At the DFT-r2SCAN level, Cu2ZnGeTe3Se (#1) (P1 order with 42% unlike pairs) shows an average volume per atom of 25.8 A^3/atom.
According to PET-OMat-S (machine-learned potential), ScInAl2N4 (scandium indium aluminum nitride) (#12) has an average volume per atom of 10.3 A^3/atom.
According to PET-OMAD-S (machine-learned potential), pyrochlore Bi2Sn2O7 has an average volume per atom of 13.6 A^3/atom.
According to DFT (LDA), AgSn2Sb (silver tin antimonide) (#123) has an average volume per atom of 25.0 A^3/atom.
According to DFT-PBEsol, PtF2 (P42/mnm) (remark: doubtful: a missing or small moment may come from starting with too little spin, or none) has an average volume per atom of 13.8 A^3/atom.
At the DFT-r2SCAN level, Mg3Zn2CdS3Se3 (#8) shows an average volume per atom of 23.6 A^3/atom.
In experiments on unstrained BiVO4 (I41/amd), the volume is 14.63 Å³/atom (diffraction). At the DFT-PBEsol level, tetragonal zircon BiVO4 (+1.5% uniaxial strain along [001]) shows an average volume per atom of 14.3 A^3/atom.
At the DFT-PBEsol level, CsKCuBrCl6 (#129) shows an average volume per atom of 28.3 A^3/atom.